DFT results

compound & symmetry & case & expt. & functional & remark & result \\
\hline
Pd$_{3}$W & No. 139 & ε_[110] = -1%, uniaxial & - & HSE06 & - & calculated band gap 0.00 eV \\
Ca2MgTe3 & P-3m1 & - & - & r2SCAN & - & static dielectric constant 14.5 \\
Ag$_{6}$S$_{2}$Se & No. 139 & - & - & PBEsol & - & formation energy 0.03 eV/atom \\
BiLi$_{2}$Cs & No. 59 & - & - & PBEsol & - & formation energy -0.52 eV/atom \\
V$_{2}$NbSi & No. 40 & - & - & PBEsol & - & volume 13.8 Å³/atom \\
Rh$_{9}$V$_{2}$Hf & No. 164 & (0001) biaxial strain, ε = -0.8% & - & PBEsol & - & volume 13.6 Å³/atom \\
Zr3TiBi2As2 & P3m1 & - & - & PBEsol & - & bulk modulus 109 GPa \\
Sn$_{3}$Mg$_{4}$Ca$_{4}$Ge & No. 107 & - & - & r2SCAN+SOC & - & volume 26.5 Å³/atom \\
InTi$_{2}$ & No. 194 & - & - & HSE06 & - & bulk modulus 119 GPa \\
MoHf$_{3}$C$_{4}$ & No. 47 & - & - & PBEsol & - & lowest optical phonon at the zone centre (negative if imaginary) 113.9 cm⁻¹ \\
AlInTaHf & No. 99 & - & - & PET-OMat-S (machine-learned potential) & - & shear modulus (Hill average) 46.90 GPa; Young's modulus (Hill average) 124.4 GPa; elastic constant C11 231.9 GPa; elastic constant C12 57.49 GPa; elastic constant C13 81.32 GPa; elastic constant C33 172.3 GPa \\
TiW & P4/nmm & - & - & PET-OMAD-S (machine-learned potential) & without LO-TO splitting & highest zone-center phonon 267 cm-1 \\
NbKSe$_{2}$ & No. 194 & - & volume = 22.34 Å³/atom (diffraction) & PBEsol & - & volume 22.2 Å³/atom \\
Sn$_{2}$NiAuPd & No. 156 & (10$\bar{1}$0) biaxial strain, ε = +0.5% & - & HSE06 & - & volume 18.3 Å³/atom \\
BiSnAu & No. 216 & - & - & MS0 & - & formation energy -0.13 eV/atom \\
Al$_{2}$Ti$_{3}$La$_{3}$C$_{2}$ & No. 69 & - & - & OFR2 & - & volume 20.5 Å³/atom \\
MoLuN$_{3}$ & No. 40 & - & - & SCAN+rVV10 & - & volume 13.9 Å³/atom \\
AsOF & P-1 & - & - & r2SCAN+D3(BJ) & without LO-TO splitting & highest zone-center phonon 711 cm-1 \\
BiYAg$_{2}$Te$_{4}$ & No. 10 & - & - & PET-OMat-S (machine-learned potential) & - & formation energy -0.49 eV/atom \\
ε-Fe2N-type divanadium carbide & - & - & - & optPBE-vdW & - & density of states within about 0.2 eV of the Fermi level 0.562 states/eV per atom \\
Co2CuAl & Fm-3m & - & - & HSE06 & - & calculated band gap 0.00 eV \\
niobium iron antimonide half-Heusler & - & under biaxial strain of -3% in the (001) plane, other dimensions fixed & unstrained NbFeSb (F-43m): band gap = 0.51 eV (at an unstated temperature, from high-temperature transport measurements) & r2SCAN & - & calculated band gap 0.66 eV \\
Au$_{2}$K$_{2}$RbCsP$_{2}$ & No. 6 & - & - & PBEsol & - & bulk modulus 22 GPa \\
AlGeSi6 & R3 & on the lattice of SnGeSi6 & - & GFN1-xTB (tight binding) & - & density of states within about 0.2 eV of the Fermi level 0.479 states/eV per atom \\
InYS$_{3}$ & No. 62 & - & - & r2SCAN & - & mean electronic relative permittivity 7.232; long-wavelength refractive index (mean over directions) 2.689 \\
CuScS2 & I-42d & +3.38% shear strain between [001] and [110] & - & r2SCAN & without LO-TO splitting & highest zone-center phonon 363 cm-1 \\
GaZnAgSr & No. 160 & fixed SrPdZnGa cell & - & TM & - & density of states within about 0.2 eV of the Fermi level 0.501 states/eV per atom; mean Fermi velocity 5.768 10⁵ m/s \\
Sn$_{2}$MoHfS$_{8}$ & No. 12 & under 1 GPa pressure & - & r2SCAN & - & longest distance from Hf to its first shell of neighbours 2.550 Å; change in volume -2.388 % \\
SnZnSr & No. 194 & - & - & PET-OMat-S (machine-learned potential) & - & formation energy -0.52 eV/atom \\
ordered Zr$_{0.5}$Ti$_{0.5}$V$_{5}$ & No. 12 & - & - & PBEsol & - & density of states within about 0.4 eV of the Fermi level 1.628 states/eV per atom \\
Fr2KLuI6 & Fm-3m & - & - & r2SCAN & - & formation energy -1.82 eV/atom \\
Ag$_{3}$K$_{3}$AsP & No. 160 & - & - & r2SCAN & - & volume 27.0 Å³/atom \\